When Sc2TlS (R-3m) is calculated with r²SCAN, the mass density is 6.45 g/cm³, the E_hull (compound itself excluded from the hull) is 6 meV/atom, the atomisation energy per atom is 4.54 eV atom⁻¹ and the total density of states (TDOS) at E_F is 0.49 per eV per atom. When the (112) face of orthorhombic Tl₂Cu₂SnTe₄ (#72) is calculated with r2SCAN+rVV10, the surface formation energy is 0.33 J/m2. When CaPdIn (P-62m) is calculated with r2SCAN+rVV10, the hyperbolic bandwidth is 0.00 eV, the CIELAB chroma C*_ab is 18, the CIELAB L* is 83, the CIELAB a* is 5, the b* value is 17 and the smallest principal value of ħω_p is 4.52 eV. When monoclinic Pr₄Cu₂O₇ (#12) is calculated with the Bethe-Salpeter equation for an X-ray absorption spectrum (on r2SCAN's bands) (remark: at one of O's 4 sites), the BSE absorption cross-section at the first O K-edge peak is 2.04 Mb. We ran r²SCAN on monoclinic Y₃Ti₂N₄ (#12) and found that its mass density is 5.46 g/cm³, its E_hull (compound itself excluded from the hull) is 75 meV/atom, its atomisation energy per atom is 6.26 eV atom⁻¹ and its total density of states (TDOS) at E_F is 0.33 per eV per atom. We ran r2SCAN+rVV10 on In3AsS2 (Immm) and found that its formation energy is -0.51 eV atom⁻¹. We ran r²SCAN on double perovskite Ca₂InTaO₆ and found that its shear elastic modulus is 85 GPa and its Young's modulus (Y) is 217 GPa. We ran r²SCAN on monoclinic Rb₂BaOsO₆ (#12) and found that its formation energy is -1.79 eV atom⁻¹. When the (110) surface of Pt8Si2B (C2/m) is calculated with r²SCAN, the WF is 5.02 eV. In the lab, CaSO4 (Cmcm) shows a density of 2.96 g/cm³ (orthorhombic, 298 K) and a cohesive energy of 2887.8 kJ/mol (298 K, standard enthalpy of atomisation). When anhydrite II (calcium sulfate) is calculated with r2SCAN+rVV10, the mass density is 3.02 g/cm³, the E_hull (compound itself excluded from the hull) is -272 meV/atom and the atomisation energy per atom is 5.23 eV atom⁻¹. When hexagonal LuGaO₃ (#185) is calculated with r²SCAN, the formation energy is -2.97 eV atom⁻¹. When tetragonal Cd₂SnSe₄ (#82) is calculated with r2SCAN+rVV10, the shear elastic modulus is 16 GPa and the Young's modulus (Y) is 42 GPa. In experiments on FeTiO3 (ilmenite, R-3), the refractive index is 2.7 (at 589 nm, in the basal plane). When triclinic iron(II) titanate (#2) is calculated with r2SCAN+U, the calculated Kane energy at the minimum direct band gap is 0.05 eV, the calculated energy of the absorption threshold above the fundamental gap is 0.07 eV, the Δn(589 nm) is 0.165 and the n at 589 nm is 2.87. When hexagonal Ti₃SiN₂ (#194) is calculated with r²SCAN, the line resistivity at 8 nm linewidth and 300 K (square cross-section, r2SCAN with any spin-orbit coupling correction) is 65.4 uOhm cm, the Drude momentum relaxation time of electrons at 300 K in r2SCAN, with any spin-orbit coupling correction included is 9.2 fs, the Ziman resistivity ρ_e-ph at T = 77 K (r²SCAN plus SOC correction, if any) is 3.96 uOhm cm, the Drude plasma energy at the r2SCAN level, with any correction for the spin-orbit interaction is 3.17 eV, the phonon-limited TCR at 300 K (r2SCAN, including any SOC correction) is 0.447 % per K and the resistivity anisotropy ρ_max/ρ_min (r2SCAN, with any spin-orbit correction) is 1.24. When the (001) face of monoclinic Tl₈S₃Cl₂ (#12) is calculated with r2SCAN+rVV10, the surface formation energy is 0.30 J/m2. When tetragonal Ga₄GeSb₂Se (#82) is calculated with DD-r2SCANH with spin-orbit coupling, the calculated band gap is 0.62 eV. We ran r2SCAN+rVV10, from the elastic constants on tetragonal MgBeTe₂ (#122) and found that its polycrystalline longitudinal sound velocity is 4.25 km s⁻¹, its S-wave velocity V_S of the polycrystalline aggregate is 2.29 km s⁻¹ and its Debye temperature (T_D) derived from the elastic tensor is 250 K. We ran r²SCAN on orthorhombic MgZn₂O₃ (#44) and found that its V/N is 11.8 Å3/atom. When orthorhombic CoSeI (#59) is calculated with r2SCAN+rVV10, the V/N is 23.9 Å3/atom. When the (011) surface of TlIn2GaTe4 (I222) is calculated with r²SCAN, the surface formation energy is 0.13 J/m2. We ran r2SCAN+rVV10 on orthorhombic barium magnesium fluoride (#36) (remark: without LO-TO splitting) and found that its highest Γ-point phonon frequency is 537 cm⁻¹. We ran r2SCAN+DMFT at 600 K with U = 0.5 eV, J = 0 eV and a fixed double counting on tetragonal Mn₃FeAl₄ (#123) (u: 0.5, j: 0.0, double counting: fixed, kelvin: 600, wavelength: 555) and found that its paramagnetic gap from the DMFT optics calculation is 0.0 eV, its DMFT reflectance at 555 nm is 48 %, its optical absorption coefficient α at λ = 555 nm (DMFT) is 60.8 per μm, its optical spectral weight ratio SW_DMFT/SW_band (0.5 eV cutoff) is 94 %, its solar absorptivity of the planar metal surface from dynamical mean-field theory is 40 % and its T_vis of a 10 nm metal film from DMFT is 31 %. When triclinic USe₂Br₂ (#2) is calculated with Meep, on r2SCAN+rVV10 with the gap of HSE06, the polarization extinction ratio (PER) of the wire grid at 193 nm is 29.9 dB and the pass-axis transmittance of the wire grid at 193 nm is 25 %. We ran r2SCAN+rVV10 on LiBa2Al(CN2)4 (P212121) and found that its formation energy is -0.85 eV atom⁻¹. When the (202̄1) face of hexagonal WRu₃ (#194) is calculated with r2SCAN+rVV10, the surface formation energy is 3.41 J/m2. We ran strained cells' stresses (r2SCAN+rVV10) on monoclinic Al₂Te₂Se (#9) (temperature: 600, carriers: electrons, doping: 19) and found that its longitudinal elastic constant c_l (input to AMSET) is 56 GPa. Experiment gives Sc2O3 (bixbyite, Ia-3) a thermal conductivity of 17 W/(m K) (298 K) and a thermal conductivity of 16.5 W/(m K) (303 K, undoped). We ran HSE on Sc2O3 (R-3c) and found that its phonon thermal conductivity along a at 300 K from the BTE with HSE06 force constants is 15.49 W/m-K, its b-axis lattice thermal conductivity at 300 K (HSE06, phonon BTE) is 15.49 W/m-K, its lattice part of the thermal conductivity parallel to c at 300 K (Boltzmann transport theory, HSE06 hybrid DFT) is 15.65 W/m-K, its MFP below which phonons contribute 50% of κ_lat at 300 K (HSE06, BTE) is 49.2 nm, its orientation-averaged phonon thermal conductivity at 300 K excluding phonon-isotope scattering (BTE with the HSE06 hybrid functional) is 15.55 W/m-K and its HSE06-BTE ratio of four-phonon to total scattering for heat-conducting modes at T = 300 K is 3.6 %. We ran r²SCAN on the (10-12) surface of TiAs (P63/mmc) and found that its WF is 3.59 eV. When monoclinic HfNF (#14) is calculated with r²SCAN, the V/N is 12.4 Å3/atom. As measured, ErIrGe2 (Immm) has a volume of 18.43 Å³/atom (diffraction). When orthorhombic ErIrGe₂ (#71) is calculated with r²SCAN, the V/N is 18.6 Å3/atom. When tetragonal Cu₂MgSiTe₄ (#121) is calculated with AMSET without the carriers' screening of phonons (r2SCAN's bands fitted to HSE06's, with spin-orbit coupling), the μ_p at 600 K from AMSET is 96 cm² V⁻¹ s⁻¹, the peak thermoelectric power factor (PF) for holes calculated with AMSET at 600 K is 26.0 μW/(cm K²), the Seebeck coefficient calculated with AMSET at 600 K and a hole concentration of 10¹⁹ cm⁻³ is 361 uV/K, the maximum p-type thermoelectric figure of merit at 600 K (assumed κ_L) is 0.93, the hole mobility μ_h at 600 K along the second-highest-mobility axis (AMSET) is 92 cm² V⁻¹ s⁻¹ and the Fröhlich scattering rate for holes in the pristine material at 600 K is 33.1 per ps. We ran PBE0 on hexagonal K₃HoSi₂O₇ (#193) and found that its ε_∞ is 2.56.